At the DFT (PBEsol) level, MnNbRuTi (F-43m, #216) shows a cell volume per atom of 14.1 Å³/atom.
According to SevenNet-l3i5+D3(BJ) (machine-learned potential), AgAuCs2F6 (I4/mmm, #139) has a cell volume per atom of 19.7 Å³/atom.
At the r2SCAN meta-GGA level, Co4Cu3 (R-3m) shows a cell volume per atom of 11.0 Å³/atom.
According to SevenNet-0 (machine-learned potential), strontium peroxide (Pnma, #62) has a cell volume per atom of 18.1 Å³/atom. In the lab, SrO2 (I4/mmm) shows a volume of 13.76 Å³/atom (diffraction).
According to DFT (PBEsol), AgSr3 (R-3c, #167) has a cell volume per atom of 44.9 Å³/atom.
At the r2SCAN+SOC level, TlCdSb (Pnma) shows a cell volume per atom of 29.2 Å³/atom. Experiment gives TlCdSb (Pnma) a volume of 28.34 Å³/atom (diffraction).
According to PET-OMat-S (machine-learned potential), ordered In0.4Ga0.6As0.6Sb0.4 (Cm, #8) has a cell volume per atom of 28.5 Å³/atom.
At the PET-MAD-S 1.6 (machine-learned potential) level, Au2Mg3Zn2 (Cmmm, #65) shows a cell volume per atom of 17.1 Å³/atom.